DFT results

[revPBE] cubic LaIn3 [Pm-3m], +4.5% uniaxial strain along [110]: calculated band gap = 0.00 eV; vs observed: unstrained LaIn3 (Pm-3m): band gap = 0 eV (a metal, no gap)
[HSE06] cubic Ca3NSb [Pm-3m], -0.8% uniaxial strain along [001]: calculated band gap = 1.06 eV
[PBE+D3(BJ)] cubic caesium auride [Pm-3m], -1.2% uniaxial strain along [001]: calculated band gap = 0.89 eV; vs observed: unstrained CsAu (Pm-3m): optical gap = 2.6 eV (optical absorption)
[r2SCAN] KO3Cl phase II: calculated band gap = 5.59 eV; vs observed: KO3Cl (P21/m): band gap = 8.0 eV (reflection and photoemission yield spectra)
[r2SCAN0] tetragonal Ti2Pt2GeSi [P-4m2]: calculated band gap = 2.56 eV
[r2SCAN+D3(BJ)] cassiterite (stannic oxide), +4.5% biaxial strain in the (001) plane, other dimensions held: calculated band gap = 0.98 eV; vs observed: unstrained SnO2 (P42/mnm): band gap = 3.6 eV (300 K, optical)
[r2SCAN] rhombohedral NaPCO [R3m]: calculated band gap = 2.80 eV
[r2SCAN] InGaAlP3 [P3m1]: calculated band gap = 1.55 eV
[PBEsol] cubic sodium tetraselenoantimonate [I-43m]: calculated band gap = 0.86 eV
[GW (G0W0@PBE)] cubic gallium(III) arsenide: calculated band gap = 0.99 eV; vs observed: band gap = 1.43 eV (zincblende)
[HSE06@PBE] tetragonal cadmium diarsenide [I4_122], at 1 GPa: calculated band gap = 0.91 eV; vs observed: CdAs2 (I4122) at ambient pressure: band gap = 1.0 eV (298 K)
[rev-vdW-DF2] ceria (cerium(IV) oxide): calculated band gap = 1.62 eV; vs observed: band gap = 3.2 eV (approximate value)
[HSEsol] TiCuAl [P3m1] (remark: doubtful: the step to a band edge, which was taken from another method's bands, may not hold here): calculated band gap = 0.00 eV
[r2SCAN] PtNiSi4 [R-3m]: calculated band gap = 0.00 eV
[WC] zinc-blende boron monophosphide, +2.4% biaxial strain in the (001) plane, other dimensions held: calculated band gap = 0.93 eV; vs observed: unstrained BP (zinc blende, F-43m): band gap = 1.97 eV (single crystal, 298 K, indirect, electroluminescence)
[PBEsol] Nb2CSn MAX phase [P63/mmc]: calculated band gap = 0.00 eV; vs observed: band gap = 0 eV (a metal, no gap)
[PBE0@PBE] fluorite-type SrCl2 [Fm-3m], +1% biaxial strain in the (110) plane: calculated band gap = 7.40 eV; vs observed: unstrained SrCl2 (Fm-3m): band gap = 7.5 eV (Cl K and L2)
[GW (G0W0@PBE)] InBN2 [P-4m2], -1% biaxial strain in the (001) plane: calculated band gap = 1.49 eV
[WC] tetragonal TaMo [P4/mmm], 3 + 3 superlattice: calculated band gap = 0.00 eV
[LDA] tetragonal lanthanum carbide [I4/mmm], -1.2% biaxial strain in the (001) plane: calculated band gap = 0.00 eV; vs observed: unstrained LaC2 (tI6 (CaC2 type), I4/mmm): band gap = 0 eV (a metal, no gap)
[PBE0] tetragonal Al2PSb [P-4m2], +2.4% uniaxial strain along [110], other dimensions held: calculated band gap = 1.85 eV
[GW (G0W0@PBE)] zinc-blende InP [F-43m], -2% biaxial strain in the (110) plane: calculated band gap = 1.31 eV; vs observed: unstrained InP (zincblende, F-43m): band gap = 1.34 eV (300 K, direct)
[PBEsol0] stishovite (SiO2) [P42/mnm]: calculated band gap = 8.38 eV; vs observed: optical gap = 8.75 eV (single crystal, 290 K, optical absorption threshold)
[HSE06@PBE] c-boron nitride, at 5 GPa: calculated band gap = 5.88 eV; vs observed: BN (zincblende, F-43m) at ambient pressure: band gap = 6.4 eV (300 K, indirect)
[B3LYP] rock-salt calcium sulphide: calculated band gap = 3.84 eV; vs observed: band gap = 4.41 eV
[WC] MoW3 [Fm-3m]: calculated band gap = 0.00 eV
[HSE06+D3(BJ)] monoclinic B2NP [Cm]: calculated band gap = 0.00 eV
[PBE] cubic LaMg2 [Fd-3m], on the lattice of LaAl2: calculated band gap = 0.00 eV; vs observed: unstrained LaMg2 (C15, Fd-3m): band gap = 0 eV (a metal, no gap)
[WC] B3 zinc(II) oxide, +2.4% biaxial strain in the (001) plane: calculated band gap = 0.49 eV; vs observed: unstrained ZnO (zinc blende, F-43m): band gap = 3.27 eV
[r2SCAN] B1 tantalum monocarbide, +1.2% uniaxial strain along [001]: calculated band gap = 0.00 eV
[rSCAN] tetragonal AlB2N2P [I-4m2]: calculated band gap = 1.45 eV
[PBEsol+SOC] fcc elemental silver, -1.5% biaxial strain in the (001) plane: calculated band gap = 0.00 eV; vs observed: unstrained Ag (Fm-3m): band gap = 0 eV (a metal, no gap)